DFT results

## Ca$_{2}$Co$_{3}$O$_{8}$ in R$\bar{3}$m
r2SCAN results
K$_{0}$: 148 GPa

## Na$_{3}$Mg$_{2}$SbS$_{6}$ in C2/m
r2SCAN results
m$_{e}$*: 1.08 m₀

## CuInSnS4 in P4122, (001) surface
r2SCAN+rVV10 results
ionization energy: 5.7 eV

## perovskite SmTiO$_{3}$
r2SCAN+U results
mean atomic volume: 12 Å3/atom

## HfZr$_{2}$N in C222$_{1}$
r2SCAN+rVV10 results
remark: 55% if the elements aren't told apart
percentage area of the main crystallographic form in the equilibrium habit: 37 %

## RbAu(SeO4)2 in C2/m
r2SCAN, averaged at 300 K, over all directions results
mean hole effective mass m$_{h}$*: 5.43 m₀

## chalcostibite copper antimony disulfide (012) surface in Pnma
r2SCAN results
surface formation energy: 0.3 J m⁻²

## pyrochlore cadmium pyrotantalate (111) surface
r2SCAN results
surface formation energy: 1.4 J m⁻²

## HgGa4As4Se in R3m
the study of doping limits (r2SCAN+rVV10, against HSE06's band edges) results
n-type Fermi-level limit below E$_{C}$: 0.05 eV
p-type pinning level E$_{pin}$ − E$_{VBM}$: 0.54 eV

## Cu$_{2}$GeSe$_{2}$S in Imm2
HSE06 results
theoretical band gap: 0.0 eV

## lanthanum chromium oxide in R$\bar{3}$c
r2SCAN+U results
mean atomic volume: 12 Å3/atom
expt.: volume 11.79 Å³/atom (diffraction)

## Ta$_{3}$Ga$_{2}$ (211) surface in P4/mbm
r2SCAN results
E$_{ad}$ (intact N$_{2}$, r2SCAN): -2.22 eV

## Sr2Pd2Sb in C2/c
r2SCAN+rVV10 results
enthalpy of formation: -0.9 eV per atom

## NbRhP in Pnma
r2SCAN+rVV10 results
magnetic moment: 0.0 μ_B/atom

## BaSrNiWO$_{6}$ in P4/nmm
r2SCAN+U results
K$_{0}$: 149 GPa

## monoclinic double perovskite Sr$_{2}$DyTaO$_{6}$
HSE06 results
remark: 4f levels left out
theoretical band gap: 5.5 eV

## ErCoGa in Pnma
PBEsol results
density: 9.86 g/cc
total DOS at the Fermi energy: 0.65 per eV per atom

## Ti$_{4}$SiN$_{3}$ (10$\bar{1}$2) surface in P6$_{3}$/mmc
r2SCAN results
surface formation energy: 1.9 J m⁻²

## ε-NiIn in P6/mmm, (10-10) surface, no spin
r2SCAN results
work function φ: 4.2 eV

## Sc$_{3}$Mg$_{3}$In$_{2}$ in R3m
r2SCAN+rVV10 results
density: 4.14 g/cc
energy relative to competing phases: 43 meV atom⁻¹
crystal binding energy relative to isolated atoms: 3.22 eV per atom
total DOS at the Fermi energy: 0.44 per eV per atom

## α-NbPt$_{3}$ (021) surface
PBEsol results
surface formation energy: 2.3 J m⁻²

## Na24Er7ScBr48 in P-1
r2SCAN+rVV10 results
remark: 4f moments left out
magnetic moment: 0.0 μ_B/atom

## MgAl2Te4 in I-4
an optimally tuned hybrid (PBE-based) results
tuned fraction of short-range exact exchange: 38.3 %
spread of the Wannier function used for tuning: 2.93 Å²

## wollastonite-type calcium metagermanate
r2SCAN results
electron density-of-states effective mass: 0.46 m₀
density of states effective mass of holes m$_{dh}$: 9.46 m₀
minimum interband spacing to the next-higher band over near-edge electron states: 1.48 eV
electron effective mass in the lightest direction: 0.46 m₀
effective electron mass m$_{n}$* in the direction of largest mass: 0.48 m₀
energy separation between the CBM and the opposite-spin conduction band edge: 0.00 eV

## SiSeS in P2$_{1}$/c
an optimally tuned hybrid (PBE-based, with a spin-orbit correction) results
excess of the minimum direct energy gap over E$_{g}$ as predicted by the optimally tuned hybrid: 0.02 eV

## Y$_{4}$PtS$_{2}$ (010) surface in Cmcm
r2SCAN results
surface formation energy: 1.0 J m⁻²

## ZrReSi in P$\bar{6}$2m
r2SCAN results
magnetic moment: 0.0 μ_B/atom

## CsAsTe$_{2}$ in C2/c
HSE06 results
theoretical band gap: 1.2 eV

## U$_{2}$Al$_{3}$Si in R$\bar{3}$m
r2SCAN results
theoretical band gap: 0.0 eV

## AgZnInTe$_{3}$ in C222$_{1}$, carriers: holes
HSE06 with spin-orbit coupling where it matters, at 300 K results
density of states effective mass of holes calculated with the HSE06 hybrid functional: 0.46 m₀

## In$_{2}$Bi (0001) surface in P6$_{3}$/mmc
RPBE results
surface formation energy: 0.2 J m⁻²

## CuGePSe in R3m
r2SCAN results
mean atomic volume: 20 Å3/atom